Computed values

optPBE-vdW gives antiperovskite Ca<sub>3</sub>SnO a volume of 23 Å³ per atom. As measured, Ca3SnO (Pm-3m) has a volume of 22.59 Å³/atom (diffraction).
r2SCAN predicts that RbNa<sub>2</sub>Bi (Fm-3m, #225) has a volume of 32 Å³ per atom.
PET-OMAD-S+D3(BJ) (machine-learned potential) gives pyrochlore lutetium titanate (+1% uniaxial strain along [001]) a volume of 11 Å³ per atom.
rigid-ion Morse (force field) predicts that B1 barium oxide (+0.5% biaxial strain in the (001) plane) has a volume of 21 Å³ per atom.
HSE06 predicts that PbZrO3 (R-3) (remark: doubtful: it relaxed to a cell whose proportions differ from the given one's by over 8%) has a volume of 20 Å³ per atom. Measurements on PbZrO3 (Pbam) find a volume of 14.25 Å³/atom (300 K, diffraction).
PET-MAD-S 1.6 (machine-learned potential) predicts that InSn<sub>2</sub>Te<sub>3</sub> (P-3m1, #164) has a volume of 32 Å³ per atom.
PBEsol gives RuCo<sub>3</sub> (R-3m, #166) a volume of 11 Å³ per atom.
r2SCAN gives CrB-type strontium monosilicide a volume of 28 Å³ per atom. Experimentally, SrSi (Cmcm) has a volume of 27.64 Å³/atom (diffraction).
HSE06 predicts that PdNi<sub>2</sub>Ga (P4/mmm, #123) (-1.6% biaxial strain in the (110) plane) (remark: doubtful: it relaxed to a cell whose proportions differ from the given one's by over 8%) has a volume of 13 Å³ per atom.
r2SCAN predicts that BaRhSbO<sub>6</sub> (P312, #149) has a volume of 15 Å³ per atom.
PET-OMAD-S (machine-learned potential) predicts that MgGa2SnN4 (I-42m) has a volume of 13 Å³ per atom.
PBEsol predicts that VPt<sub>2</sub>Al (Fm-3m, #225) has a volume of 15 Å³ per atom.
AM05 predicts that FrRbAg<sub>2</sub>Te<sub>2</sub> (P-3m1, #164) (at 3 GPa) has a volume of 32 Å³ per atom.
HSE06 gives SrAg<sub>4</sub>Sb<sub>2</sub> (R-3m, #166) (+2% uniaxial strain along [11-20]) a volume of 24 Å³ per atom. In the lab, unstrained SrAg4Sb2 (R-3m) shows a volume of 23.19 Å³/atom (295 K, diffraction).
LDA gives CsBeBr<sub>3</sub> (Cmc2<sub>1</sub>, #36) (remark: doubtful: it relaxed to a cell whose proportions differ from the given one's by over 8%) a volume of 29 Å³ per atom.
bond-order (force field) gives zinc blende ZnTe (-0.8% uniaxial strain along [111]) a volume of 27 Å³ per atom. Experimentally, unstrained ZnTe (F-43m) has a volume of 28.08 Å³/atom (diffraction).
PET-OMAD-S (machine-learned potential) predicts that MgV<sub>2</sub>S<sub>6</sub> (C2/m, #12) (-3% biaxial strain in the (001) plane) has a volume of 22 Å³ per atom.
r2SCAN predicts that Au2Ag2Al (I4/mmm) has a volume of 17 Å³ per atom.
HSE06 predicts that Zr<sub>2</sub>N<sub>2</sub>Te (P6<sub>3</sub>/mmc, #194) (+2% biaxial strain in the (0001) plane) has a volume of 17 Å³ per atom.
PBEsol gives MgZrIrIn (F-43m, #216) (-3% uniaxial strain along [110]) a volume of 17 Å³ per atom.
r2SCAN gives Sc<sub>2</sub>NS (R-3m, #166) a volume of 14 Å³ per atom.
r2SCAN gives CdZn<sub>3</sub>S<sub>3</sub>Te (Cm, #8) (-1.5% uniaxial strain along [100]) a volume of 23 Å³ per atom.
r2SCAN predicts that SnGe<sub>2</sub>SiO<sub>8</sub> (P2/m, #10) has a volume of 10 Å³ per atom.
vdW-DF3-opt2 predicts that Bi<sub>2</sub>S<sub>2</sub>Se (Immm, #71) has a volume of 30 Å³ per atom.
PET-MAD-S 1.6 (machine-learned potential) gives Cd<sub>4</sub>S<sub>2</sub>SeTe (I-4, #82) a volume of 28 Å³ per atom.
PBEsol predicts that Sr<sub>2</sub>PtCu<sub>3</sub> (R-3m, #166) has a volume of 18 Å³ per atom.
SOGGA gives AuAg<sub>2</sub>Zn (C2/m, #12) a volume of 16 Å³ per atom.
PBEsol gives PbHg<sub>2</sub>MgTe<sub>4</sub> (I-4, #82) a volume of 37 Å³ per atom.
PET-MAD-S 1.6 (machine-learned potential) predicts that high-temperature Ru<sub>2</sub>Ge<sub>3</sub> has a volume of 15 Å³ per atom. In the lab, it shows a volume of 14.76 Å³/atom (diffraction).
MEAM (force field) predicts that fcc calcium (Fm-3m, #225) (+1.5% uniaxial strain along [111]) has a volume of 44 Å³ per atom. Experimentally, unstrained Ca (Fm-3m) has a volume of 43.63 Å³/atom (299 K, diffraction).
PBEsol predicts that MgB<sub>2</sub>GeN<sub>4</sub> (I-42m, #121) (+2.4% uniaxial strain along [100]) has a volume of 9 Å³ per atom.
HSEsol gives Zr2V2CN (P2/m) a volume of 13 Å³ per atom.